Computed values

| crystal | space group | case | experimental value | functional | result |
|---|---|---|---|---|---|
| WTiSe4 | - | 2D form | - | GGA-PBE | density of states within about 0.2 eV of the Fermi energy 0.515 states/eV per atom |
| rhombohedral TiTaC2 | R-3m | under biaxial strain of +1% in the (0001) plane | - | r2SCAN meta-GGA | density of states within about 0.2 eV of the Fermi energy 0.280 states/eV per atom; ⟨vF⟩ 7.091 10⁵ m/s |
| monoclinic In2AlPAs2 | Cm | under 8 GPa pressure | - | GGA-PBE | unit cell dimension a 13.43 Å; b 4.063 Å; unit-cell edge length c 5.744 Å; mass per unit volume 5.120 g/cm^3; mean nearest-neighbor separation 2.399 Å; minimum first-shell coordination distance d_min of Al 2.301 Å |
| trigonal GeZn3O4 | P3m1 | - | - | MACE-MPA-0 (machine-learned potential) | elastic constant C11 141.4 GPa; elastic constant C12 89.23 GPa; elastic constant C13 52.99 GPa; elastic constant C33 116.8 GPa; elastic constant C44 -78.83 GPa |
| monoclinic ordered Si0.5Ge0.5 | P2_1/m | under biaxial strain of +1% in the (001) plane | - | GFN1-xTB (tight binding) | strain energy per atom 2.120 meV/atom; mean in-plane stress σ∥ (positive = tensile) 1.459 GPa |
| RbAu | Pm-3m | -3% biaxial strain in the (001) plane | unstrained RbAu (Pm-3m): volume = 34.41 Å³/atom (293 K, diffraction) | GGA-PBEsol | average volume per atom 32 Å³/atom |
| rhombohedral AuNiSn2 | R3 | - | - | GGA-PBEsol | density of states within about 0.4 eV of the Fermi energy 0.484 states/eV per atom |
| monoclinic In3PAsSb | Cm | - | - | GGA-PBE | compression modulus 47 GPa |
| trigonal ZrSi3C2Ge2 | P3m1 | - | - | GGA-PBEsol | E_f 0.0 eV atom⁻¹ |
| monoclinic Li2AgCl3 | C2/m | - | - | SevenNet-0+D3(BJ) (machine-learned potential) | average volume per atom 18 Å³/atom |
| tetragonal Cd2ZnSe3 | I-4m2 | under biaxial strain of -2% in the (001) plane | - | GGA-PBE | average volume per atom 27 Å³/atom |
| orthorhombic MnCoPd2 | Pmmm | under biaxial strain of +1.2% in the (100) plane | - | GGA-PBE | largest Mn–ligand distance in the first coordination shell 2.766 Å; out-of-plane strain normal to (100) -0.842 % |